Compound	Space group	System	measured	Theory	Remark	Result
MnZnOTe	P3m1	+2% biaxial strain in the (0001) plane	-	CHGNet 0.3.0 (machine-learned potential)	-	ΔE vs. the undeformed cell 4.013 meV atom⁻¹; mean in-plane stress σ∥ (positive = tensile) 1.448 GPa
SrBiO2I	Cmcm	-	volume = 22.80 Å³/atom (diffraction)	r²SCAN+D4	-	volume 23.0 A^3/atom
ZnCdTe2	R3m	+0.75% biaxial strain in the (0001) plane	-	DFT (PBE)	-	volume 33.2 A^3/atom
Cu3In5Sn3Sb	Amm2	-0.8% uniaxial strain along [010]	-	revPBE+D3(BJ)	-	average DOS within approximately ±0.4 eV of the Fermi level 0.400 states/eV per atom
PdCuAl2	P-3m1	on the lattice of AuCuAl2	-	DFT (PBE)	without LO-TO splitting	maximum zone-center phonon frequency (no LO-TO splitting) 248 cm^-1
zinc-blende indium monophosphide	-	-	hole mass = 0.4 m_e (averaged)	DFT (PBE)	-	hole effective mass (harmonic mean over directions) 0.101 m_0
AgLiZnS2	I-4m2	on the lattice of KLiZnS2	-	HSE06@PBE	-	calculated E_gap 1.33 eV
ZrNbMn	Imma	-0.8% uniaxial strain along [001]	-	DFT (PBE)	-	calculated E_gap 0.00 eV
MgSnAs2	R3m	-1.5% uniaxial strain along [0001]	-	DFT (PBE)	-	strain averaged over the two transverse directions 0.302 %
MnCoNi6	P4/mmm	+0.8% biaxial strain in the (001) plane	-	PET-OMat-S (machine-learned potential)	-	ΔE vs. the undeformed cell 0.965 meV atom⁻¹; mean in-plane stress σ∥ (positive = tensile) 1.716 GPa
TiSi2C3	P3m1	-	-	DFT (PBEsol)	-	lattice parameter a 3.147 angstrom; c-axis lattice parameter 15.64 angstrom; ρ_calc 3.469 g/cm3; average distance from each atom to its closest neighbor 1.910 angstrom
WMoS2Se2	P3m1	-	-	GFN1-xTB (tight binding)	without LO-TO splitting	maximum zone-center phonon frequency (no LO-TO splitting) 419 cm^-1
InAlPSb	R3m	+2% biaxial strain in the (0001) plane, other dimensions held	-	DFT-LDA	-	average DOS within approximately ±0.2 eV of the Fermi level 0.059 states/eV per atom; mean in-plane stress σ∥ (positive = tensile) 2.493 GPa
Mn3Sn	P63/mmc	spins alternating (0001) planes	Mn3Sn (P63/mmc): ordered moment = 3 μB (for Mn, by neutron diffraction)	revTPSS	-	average DOS within approximately ±0.2 eV of the Fermi level 0.602 states/eV per atom; maximum local spin moment 2.015 μB; total energy relative to the ferromagnetically initialized calculation -30.54 meV per Mn atom
hafnium titanate	I-4m2	at 5 GPa	-	PBE0	-	calculated minimum direct band gap 4.955 eV
InGaAlP3	P3m1	-	-	PET-MAD-S 1.6 (machine-learned potential)	-	lowest zone-centre optic mode frequency (negative when imaginary) 58.52 cm^-1